TiO2 in P42/nmc by PBE -> atomic volume 10 A^3/atom; vs experiment: TiO2 (P42/mnm): volume = 10.41 Å³/atom (diffraction)
Ta2Si (ditantalum silicide) in #140, +2% biaxial strain parallel to (100) by MACE-MPA-0 (machine-learned potential) -> atomic volume 17 A^3/atom
TiSiO4 in Cmmm, -1% biaxial strain in the (001) plane by rigid-ion Morse (force field) -> atomic volume 9 A^3/atom
Zn2Sn3MgO6 in #156 by SevenNet-0 (machine-learned potential) -> atomic volume 16 A^3/atom
WSnO5 in #6, at 4 GPa by PBE -> atomic volume 13 A^3/atom
Li5SbO5 in #12, ε_[001] = -1.5%, uniaxial by PET-OMat-S (machine-learned potential) -> atomic volume 10 A^3/atom; vs experiment: unstrained Li5SbO5 (C2/m): volume = 9.64 Å³/atom (diffraction)
Ti2TaMoSi4 in Pmm2 by PBEsol -> atomic volume 15 A^3/atom
LiKH2S2 in #115, at 12 GPa by PET-OMAD-S (machine-learned potential) -> atomic volume 13 A^3/atom
wurtzite zinc selenide, +0.75% biaxial strain parallel to (0001) by Stillinger-Weber (force field) -> atomic volume 23 A^3/atom; vs experiment: unstrained ZnSe (P63mc): volume = 22.39 Å³/atom (diffraction)
PdTe2 in P-3m1 by PBE+D3(BJ) -> atomic volume 24 A^3/atom; vs experiment: volume = 23.90 Å³/atom (113 K, diffraction)
L12 Pb3La in #221 by PET-OMat-S (machine-learned potential) -> atomic volume 31 A^3/atom; vs experiment: volume = 29.52 Å³/atom (diffraction)
PdPtSi2 in #31, ε_[100] = +2.4%, uniaxial by PBE -> atomic volume 15 A^3/atom
Pb5SSe4 in #71 by GFN1-xTB (tight binding) -> atomic volume 25 A^3/atom
Al2Ce2GeSi in #44 by PBE -> atomic volume 22 A^3/atom
La2V2O9 in C2/m by PBE -> atomic volume 14 A^3/atom
MnP-type nickel monosilicide, ε_[010] = -0.5%, uniaxial by PBE -> atomic volume 12 A^3/atom; vs experiment: unstrained NiSi (Pnma): volume = 12.15 Å³/atom (diffraction)